Crystal	Space group	Case	experimental value	Method	Remark	Mean atomic volume [A^3/atom]
CuAuBi$_2$S$_4$	#6	-0.75% biaxial strain in the (001) plane	-	MACE-MPA-0 (machine-learned potential)	-	23.3
Sn$_2$GeSi$_5$	#35	-	-	GFN1-xTB (tight binding)	-	23.6
In$_2$BN$_3$	#36	-	-	PET-OMat-S+D3(BJ) (machine-learned potential)	-	11.4
FeMnLi$_2$O$_4$	#3	-0.75% uniaxial strain along [010]	-	PET-OMat-S (machine-learned potential)	-	9.4
Al$_8$C$_3$Si$_3$	#8	-	-	PET-OMat-S (machine-learned potential)	-	15.9
GaIn$_3$AsSb$_3$	#25	+1.6% uniaxial strain along [010]	-	PBEsol	-	31.7
Sr2TiN2Br2	I4/mmm	-	-	LAK	-	20.6
InAgPdFe	#216	at 8 GPa	-	PBEsol	-	15.1
Fe$_4$GeSi$_3$	#146	+1% biaxial strain in the (0001) plane	-	PBEsol	-	11.3
Cu$_8$O$_3$S	#111	+1% uniaxial strain along [110]	-	PBEsol	-	14.0
Co2Pt2PdNi	C2/m	+0.5% biaxial strain in the (001) plane	-	MACE-MPA-0 (machine-learned potential)	-	13.5
Al$_3$Co	#123	-	-	MACE-MPA-0 (machine-learned potential)	-	14.0
Pb$_4$MgSe$_3$Te$_2$	#8	-	-	GFN1-xTB (tight binding)	-	26.4
Al$_3$In$_3$N$_4$As$_2$	#156	-0.75% biaxial strain in the (0001) plane	-	MACE-MPA-0 (machine-learned potential)	-	17.0
Cu3O4	I41/amd	-	-	PET-OMat-S (machine-learned potential)	doubtful: it relaxed to a cell whose proportions differ from the given one's by over 8%	11.1
AlCuTe$_2$	#156	at 2 GPa	-	r2SCAN+D3(BJ)	-	26.2
YN	#194	-	YN (Fm-3m): volume = 14.65 Å³/atom (diffraction)	PBEsol	-	16.8
Cu$_4$CdMgSi$_2$Se$_8$	#6	-2% biaxial strain in the (001) plane	-	PBEsol	-	21.4
Ni$_3$CoSi$_4$	#146	+2% uniaxial strain along [0001]	-	PET-MAD-S 1.6 (machine-learned potential)	-	11.0
Hg2SeTe	P4/mmm	-	-	PBE	-	27.1
CdMg4O5	I-4m2	-	-	r2SCAN+rVV10	-	12.6
Cd3HgSTe3	Pmm2	-	-	PET-OMat-S (machine-learned potential)	-	33.8
Al$_4$Sb$_3$Bi	#8	-	-	PBEsol	-	29.9
GeSiN$_2$	#160	-	-	PET-MAD-S 1.6+D3(BJ) (machine-learned potential)	-	13.5
Pb$_5$Ge$_3$O$_8$	#8	at 1 GPa	-	LDA	-	15.7
Ga$_2$W$_2$BC	#38	-	-	PBEsol	-	12.6
CoMnLi$_2$P$_2$	#115	-0.5% biaxial strain in the (001) plane	-	PBE	-	13.4
Au2ZnSnSe4	Ama2	-	-	PET-OMAD-S (machine-learned potential)	-	25.7
V$_4$CN$_3$	#47	-	-	PBEsol	-	8.5
Ga$_2$NP	#187	-	-	LDA	-	16.6
NiGe	#198	-	NiGe (Pnma): volume = 13.40 Å³/atom (diffraction)	PBE	-	13.3
Li8ZrO6	R-3	-	-	PET-OMat-S+D3(BJ) (machine-learned potential)	-	8.7